BLYP predicts that half-Heusler ZrNiSn has an average volume per atom of 20.2 A^3/atom. Experimentally, ZrNiSn (F-43m) has a volume of 18.91 Å³/atom (diffraction).

DFT (LDA) predicts that kyawthuite (BiSbO₄) (C2/c) has an average volume per atom of 12.6 A^3/atom. In experiments on BiSbO4 (C2/c), the volume is 12.86 Å³/atom (293 K, diffraction).

vdW-DF3-opt2 gives strontianite (SrCO₃) (Pnma) an average volume per atom of 12.8 A^3/atom. Measurements on it find a volume of 12.84 Å³/atom (diffraction).

DFT-r2SCAN gives As1 Na1 Se2 (Pbca) an average volume per atom of 26.7 A^3/atom. In experiments on As1 Na1 Se2 (Pbca), the volume is 26.13 Å³/atom (diffraction).

vdW-DF3-opt2 predicts that Al1 Ge1 Nd1 (I4₁md) has an average volume per atom of 22.0 A^3/atom.

revPBE predicts that Cr1 O6 Sc3 (R3̄) has an average volume per atom of 11.8 A^3/atom.

r²SCAN+D3 gives Cu1 Rb2 S4 V1 (Fddd) an average volume per atom of 25.9 A^3/atom. Experimentally, it has a volume of 26.55 Å³/atom (293 K, diffraction).

PET-OMat (a learned potential that was trained on PBE), at its own relaxed structure and not DFT's predicts that Fe1 Ge2 (I4/mcm) has an average volume per atom of 14.6 A^3/atom.